| formula | space group | case | functional | remark | cell volume per atom [A^3/atom] | measured |
|---|---|---|---|---|---|---|
| hexagonal InS | P6<sub>3</sub>/mmc, no. 194 | - | PET-MAD-S 1.6+D3(BJ) (machine-learned potential) | - | 26.3 | InS (Pnnm): volume 23.29 Å³/atom (diffraction) |
| cubic NiFe | Pm-3m, no. 221 | - | GGA-PBE | - | 11.6 | NiFe (P4/mmm): volume 11.49 Å³/atom (diffraction) |
| orthorhombic Ba<sub>3</sub>ZrTi<sub>2</sub>O<sub>9</sub> | Pmm2, no. 25 | at 10 GPa | SevenNet-l3i5 (machine-learned potential) | - | 13.3 | - |
| monoclinic ordered NiGe<sub>0.375</sub>Si<sub>0.625</sub> | Cm, no. 8 | -1.6% uniaxial strain along [010] | PET-OMat-S (machine-learned potential) | - | 12.7 | - |
| cubic Co<sub>3</sub>O<sub>4</sub> | - | - | r²SCAN | doubtful | 10.0 | volume 9.37 Å³/atom (diffraction) |
| GaN | - | - | DFT-LDA | - | 11.2 | volume 11.52 Å³/atom (diffraction) |
| trigonal GaAl<sub>2</sub>Sb<sub>3</sub> | P3m1, no. 156 | - | PET-OMat-S+D3(BJ) (machine-learned potential) | - | 29.0 | - |
| rhombohedral SrAl<sub>2</sub>ZrO<sub>6</sub> | R32, no. 155 | - | DFT-LDA | - | 9.9 | - |
| trigonal Cu<sub>2</sub>CdSnO<sub>4</sub> | P-3m1, no. 164 | - | GGA-PBEsol | - | 14.5 | - |
| cubic SrHfO<sub>3</sub> | Pm-3m, no. 221 | at 20 GPa | r²SCAN | doubtful | 12.6 | - |
| In2Al3As4Sb | R3m | - | PET-OMat-S+D3(BJ) (machine-learned potential) | - | 26.3 | - |
| hexagonal MnB<sub>2</sub> | P6/mmm, no. 191 | - | r²SCAN | not the ground state; doubtful | 8.0 | volume 7.92 Å³/atom (diffraction) |
| orthorhombic TiNb<sub>2</sub>Si<sub>6</sub> | C222, no. 21 | - | DFT-LDA | - | 14.1 | - |
| L12 PdCu3 | Pm-3m | - | GGA-PBEsol | - | 12.2 | volume 12.56 Å³/atom (diffraction) |
| rhombohedral NaYbS<sub>2</sub> | R-3m, no. 166 | +1% uniaxial strain along [0001] | r²SCAN | - | 21.8 | unstrained NaYbS2 (R-3m): volume 22.07 Å³/atom (diffraction) |
| monoclinic SnGe<sub>5</sub>S<sub>6</sub> | Pm, no. 6 | - | GGA-PBEsol | - | 20.3 | - |
| hexagonal ordered MgS<sub>0.5</sub>Te<sub>0.5</sub> | P6<sub>3</sub>mc, no. 186 | - | PET-OMat-S (machine-learned potential) | - | 28.3 | - |
| ferroelectric orthorhombic HfO<sub>2</sub> | - | - | PET-OMat-S+D3(BJ) (machine-learned potential) | - | 11.1 | HfO2 (P21/c): volume 11.53 Å³/atom (diffraction) |
| LaBiFe2O6 | R3 | spins ferromagnetic | GGA-PBEsol | doubtful | 11.3 | - |
| monoclinic ordered Hf<sub>0.5</sub>Zr<sub>0.5</sub>STe<sub>0.5</sub>Se<sub>0.5</sub> | Pm, no. 6 | -2.4% biaxial strain in the (001) plane | PBE+D3(BJ) | - | 23.7 | - |
| cubic MgTaO<sub>3</sub> | Pm-3m, no. 221 | - | SevenNet-0 (machine-learned potential) | - | 12.8 | - |
| ZrV3Si4 | Pmm2 | - | PET-OMat-S (machine-learned potential) | doubtful: it relaxed to a cell whose proportions differ from the given one's by over 8% | 14.6 | - |
| monoclinic ordered Si<sub>0.5</sub>Ge<sub>2.5</sub>N<sub>4</sub> | Pm, no. 6 | -0.8% biaxial strain in the (001) plane | PET-OMat-S (machine-learned potential) | - | 12.2 | - |
| Y4CrCo2Ga16 | P4/mmm | - | GGA-PBE | - | 17.9 | - |
| hexagonal SiO<sub>2</sub> | P6<sub>4</sub>22, no. 181 | +0.5% uniaxial strain along [11-20] | PET-OMAD-S (machine-learned potential) | - | 13.9 | unstrained SiO2 (P6222): volume 13.23 Å³/atom (diffraction) |
| NbWMo2Se8 | Pmm2 | -1.6% biaxial strain in the (010) plane | GFN1-xTB (tight binding) | - | 18.4 | - |
| tetragonal NdFeC<sub>2</sub> | P4<sub>1</sub>, no. 76 | - | GGA-PBE | - | 13.2 | - |
| orthorhombic HfPtSi | Pnma, no. 62 | - | AM05 | - | 15.8 | volume 15.91 Å³/atom (diffraction) |
| VAl | P-6m2 | +4.5% biaxial strain in the (0001) plane | revPBE | - | 15.9 | - |
| monoclinic Co<sub>4</sub>PtSi<sub>10</sub> | C2/m, no. 12 | - | GFN1-xTB (tight binding) | - | 14.4 | - |
| orthorhombic Cd<sub>2</sub>HfO<sub>4</sub> | Pbam, no. 55 | - | SevenNet-l3i5 (machine-learned potential) | - | 13.4 | - |
| orthorhombic MgPbO<sub>2</sub>I<sub>2</sub> | Pmm2, no. 25 | - | PBE+D3(BJ) | - | 23.9 | - |